r2SCAN+DMFT at 600 K, paramagnetic predicts that Cu2 Mn4 Te8 W1 [P-42m] (double counting: following, kelvin: 600) has a max. long-lived local moment m_z (DMFT, PM phase) of 4.66 μB. DFT-r2SCAN gives Al1 Cu2 Ni1 Se4 [I-4] a largest local moment of 1.24 μB, a volume magnetization μ_0M of 0.00 T, a magnitude of the spin polarization at the Fermi level of 0.00 % and an energy gain of the FM state over the most stable alternative spin configuration of -39 meV per magnetic atom. DFT-HSE06 gives K2 Mg2 O6 Te1 [C2/m] a calculated band-gap energy of 4.96 eV. DFT-r2SCAN predicts that Ca1 O4 Se1 [C2/c] has a modulus of rigidity (G) of 75 GPa and an E of 185 GPa. r2SCAN+rVV10 gives Ni3 Sn1 Te4 [P-3m1] a volumetric mass density of 7.87 g/cc, an energy relative to competing phases of 9 meV per atom, an atomization energy per atom of 3.79 eV/atom and a density of states at the Fermi level of 0.48 per eV per atom. optB86b-vdW predicts that Cu3 Te1 Ti8 [C2/m] has a net spin moment of 0.00 μ_B/atom. r2SCAN+rVV10 gives Sc2MnAlBi [P1] an average volume per atom of 21.6 Å3/atom. r2SCAN+rVV10 gives O7 Pd1 Ta2 [C2/c] a calculated band-gap energy of 0.81 eV. DFT-r2SCAN gives Ti6Mo2Ge [R-3] an average volume per atom of 16.3 Å3/atom. DFT-r2SCAN gives the (210) surface of AgScF6 [Fm-3m] a surface energy per unit area of 0.56 J/m². DFT-HSE06 predicts that Bi1 O4 V1 [Pbcn] has a calculated band-gap energy of 3.73 eV. DFT-r2SCAN predicts that B1 F6 Rh1 [P21/m] has a net spin moment of 0.00 μ_B/atom. r2SCAN+rVV10 predicts that K7Na7Ta2Nb12O28 [P-3] has a volumetric mass density of 6.02 g/cc, an energy relative to competing phases of 27 meV per atom and an atomization energy per atom of 5.87 eV/atom. vdW-DF-cx predicts that I3 N1 Nd2 [P-1] has an average volume per atom of 32.6 Å3/atom. DFT-r2SCAN gives Cu2 Se4 Sr3 [C2/m] (nonmagnetic calculation) an average volume per atom of 25.3 Å3/atom. DFT-r2SCAN predicts that Ca1 H2 [Fm-3m] has a ΔH_f of -0.65 eV/atom. Measurements on Ca1 H2 (Pnma) find a formation enthalpy of -181 kJ/mol. DFT-r2SCAN gives AlPO4 [I-4] a volumetric mass density of 2.19 g/cc, an energy relative to competing phases of 7 meV per atom and an atomization energy per atom of 5.91 eV/atom. In the lab, AlPO4 (P3121) shows a density of 2.57 g/cm³ (printed as specific gravity). DFT-r2SCAN predicts that Ru1 Si3 [C2/m] has a ΔH_f of -0.13 eV/atom. DFT-r2SCAN gives the Co1 Fe4 Nb2 Zr1 (02-21) surface [R3m] a surface energy per unit area of 2.48 J/m². DFT-r2SCAN predicts that Hf1 Rh1 V6 [Pm] has a largest local moment of 1.29 μB, a volume magnetization μ_0M of 0.01 T and a magnitude of the spin polarization at the Fermi level of 2 %. r2SCAN+rVV10 gives MnFeSe2I [P-1] a volumetric mass density of 4.73 g/cc, an energy relative to competing phases of 47 meV per atom and an atomization energy per atom of 3.63 eV/atom. DFT-r2SCAN predicts that Ba1 S6 Sb2 Sn1 [P-1] has a volumetric mass density of 4.11 g/cc, an energy relative to competing phases of 35 meV per atom and an atomization energy per atom of 3.62 eV/atom. r2SCAN+rVV10 gives Hg4 Na1 Sb1 Te3 [I-4c2] a net spin moment of 0.00 μ_B/atom. DFT-r2SCAN predicts that Ba1 Co2 Ge2 [I4/mmm] has an average volume per atom of 20.2 Å3/atom. r2SCAN+U predicts that Cu2 O4 Si1 [I-42d] has a largest local moment of 0.72 μB, a volume magnetization μ_0M of 0.00 T and an energy gain of the FM state over the most stable alternative spin configuration of -36 meV per magnetic atom. DFT-r2SCAN predicts that Ge1 Lu1 Nb1 [P4/nmm] has a ΔH_f of -0.72 eV/atom. r2SCAN+U predicts that O5 Ti2 Zr1 [C2/c] has an average volume per atom of 11.9 Å3/atom. r2SCAN+U gives Cu3MgFe8O16 [P-4m2] a ΔH_f of -1.53 eV/atom. DFT-r2SCAN predicts that Fe1 In1 Mg3 N4 [Cc] has a ΔH_f of -0.54 eV/atom. r2SCAN+rVV10 predicts that BiB2Se6 [P42/mnm] has a volumetric mass density of 5.42 g/cc, an energy relative to competing phases of 214 meV per atom, an atomization energy per atom of 3.51 eV/atom and a density of states at the Fermi level of 0.33 per eV per atom. DFT-r2SCAN predicts that Al6 Cu5 Li1 Te12 [P2221] has a volumetric mass density of 5.03 g/cc, an energy relative to competing phases of 3 meV per atom and an atomization energy per atom of 3.40 eV/atom. DFT-r2SCAN gives Cr2 Sn1 [Fmmm] an average volume per atom of 18.0 Å3/atom.